TPSS run on Pb2SeTe (R-3m, no. 166), +3% biaxial strain parallel to (0001) finished: calculated lowest direct bandgap = 0.666 eV; vs observed: unstrained PbSe0.5Te0.5 (alloy, Fm-3m): band gap 0.3 eV (300 K, optical gap)
HSE06 hybrid DFT run on CsMg4PAs2 (P4/mmm, no. 123), +1% biaxial strain parallel to (100) finished: calculated lowest direct bandgap = 2.030 eV, ΔE vs. the undeformed cell = 1.133 meV/atom, mean in-plane normal stress in the tension-positive convention = 0.674 GPa
r2SCAN meta-GGA run on Sc2GaN3 (Immm), +1.2% biaxial strain in the (001) plane finished: calculated lowest direct bandgap = 2.186 eV
HSE06 hybrid DFT run on Pb2SnCdSe4 (Pm, no. 6), lattice fixed to that of Pb2SnZnSe4 finished: calculated lowest direct bandgap = 2.010 eV
TASK run on YHBrI (R3m, no. 160) finished: calculated lowest direct bandgap = 4.290 eV
vdW-DF-cx run on KNaS (Pnma), on the lattice of KCuS finished: calculated lowest direct bandgap = 1.857 eV
HSE06@PBE run on calcite-type MgCO3, +1.5% biaxial strain parallel to (0001) finished: calculated lowest direct bandgap = 7.660 eV
HSE06+D3(BJ) run on HfTi2S6 (P-31m, no. 162), -0.5% biaxial strain parallel to (0001) finished: calculated lowest direct bandgap = 1.470 eV, ΔE vs. the undeformed cell = 0.581 meV/atom, mean in-plane normal stress in the tension-positive convention = -1.002 GPa
DFT-LDA run on BeMg3S3Se (R3m, no. 160) finished: calculated lowest direct bandgap = 2.583 eV
MGGAC run on Ga2AlAs3 (C222_1, no. 20) finished: calculated lowest direct bandgap = 2.218 eV
HISS run on Pb3SnSe4 (P4/mmm) finished: calculated lowest direct bandgap = 0.307 eV
DFT-LDA run on MgTiIrGa (F-43m), +2% uniaxial strain along [111] finished: calculated lowest direct bandgap = 1.058 eV
r2SCAN meta-GGA run on half-Heusler TiPtGe, under 10 GPa pressure finished: calculated lowest direct bandgap = 2.107 eV
HSE06 hybrid DFT run on Tl2ThSnS4 (P2/m) finished: calculated lowest direct bandgap = 1.800 eV
HSE06 hybrid DFT run on PtCuPSe2 (Cmc2_1, no. 36), lattice fixed to that of PtCuPS2 (remark: doubtful) finished: calculated lowest direct bandgap = 1.358 eV
HISS run on Ca2SiSe5 (Cm, no. 8) finished: calculated lowest direct bandgap = 1.948 eV, mh* (harmonic average over directions) = 0.647 m_0
DD-r²SCANH run on In2GaAl2N5 (R3m) finished: calculated lowest direct bandgap = 2.356 eV
HSE06 hybrid DFT run on CuAlCl4 (I-4, no. 82) finished: calculated lowest direct bandgap = 4.692 eV; vs observed: CuAlCl4 (P-42c): optical gap 4.3 eV (powder, diffuse reflectance edge)
r²SCANh run on wurtzite LaN (P63mc) finished: calculated lowest direct bandgap = 2.435 eV
HSE06 hybrid DFT run on Ge2TeSe4S2 (C2), -3% uniaxial strain along [010], other dimensions held (remark: doubtful) finished: calculated lowest direct bandgap = 1.037 eV
HSE06+D3(BJ) run on Sn2ZrSe6 (R-3, no. 148), -1.2% biaxial strain parallel to (0001) finished: calculated lowest direct bandgap = 1.162 eV, ΔE vs. the undeformed cell = 2.835 meV/atom, mean in-plane normal stress in the tension-positive convention = -1.578 GPa
GW (G0W0 from HSE06) run on Li3BiSe3S (Cm, no. 8) finished: calculated lowest direct bandgap = 2.335 eV
TPSSh run on ZrTiSnS6 (P3m1, no. 156), uniaxial strain ε = -1% along [11-20] finished: calculated lowest direct bandgap = 1.190 eV
DFT (PBEsol) run on chalcostibite CuSbS2 finished: calculated lowest direct bandgap = 0.905 eV; vs observed: smallest direct gap 1.45 eV (powder, diffuse reflectance)